First-principles data

Sr2HfZrO6 (Pmma, orthorhombic) by HSE06@PBE → computed band gap 5.67 eV
Fe5CuSe6 (R-3, rhombohedral), +0.5% isotropic strain within the (0001) plane by GGA-PBE → strain perpendicular to the (0001) plane -0.230 %
rutile GeO2 (P42/mnm), +1% uniaxial strain along [001] by GGA-PBEsol → atomic volume 9.4 Å³ per atom; vs experimental value: unstrained GeO2 (P42/mnm): volume = 9.22 Å³/atom (diffraction)
Pb2TiHfO6 (P4/mmm, tetragonal) by SevenNet-0 (machine-learned potential) → atomic volume 13.4 Å³ per atom
B2 TiRu (Pm-3m, cubic) by GGA-PBE (remark: without LO-TO splitting) → maximum zone-center phonon frequency (no LO-TO splitting) 220 cm-1
NaLaZr2O6 (Fm-3m) by MACE-MPA-0 (machine-learned potential) → energy relative to the P4/mmm phase 96.97 meV atom⁻¹
LuOs3B2 (P6/mmm), +1.6% biaxial strain in the (10-10) plane by r2SCAN+SOC → DOS within ~0.2 eV of E_F 0.528 states/eV per atom
GeBi2Te4 (R-3m, rhombohedral), P = 2 GPa by GFN1-xTB (tight binding) → atomic volume 27.4 Å³ per atom; vs experimental value: GeBi2Te4 (R-3m) at ambient pressure: volume = 29.61 Å³/atom (diffraction)